Computed values

B2 AuZn (Pm-3m) was studied in DFT (PBE) (remark: doubtful), where its average Fermi velocity equals 15.21 10⁵ m/s. palladium (No. 225) was studied in r2SCAN meta-GGA, where its elastic stiffness constant C44 equals 62.98 GPa. In experiments on it, the C44 is 71.6 GPa (fcc). Within GFN1-xTB (tight binding), ordered GaP₀.₆As₀.₄ (No. 160) is found to have an elastic stiffness constant C44 of 31.32 GPa, a Hill-averaged Poisson ratio of 0.267, a Vickers hardness (empirical model) of 5.311 GPa, a polycrystalline longitudinal sound velocity of 5.098 km/s, a S-wave velocity of the polycrystalline material of 2.873 km/s and a Debye temperature derived from elastic moduli of 334.4 K. Within WC, ZnTe (F-43m) is found to have a computed E_g of 1.22 eV. In experiments on it, the band gap is 2.26 eV.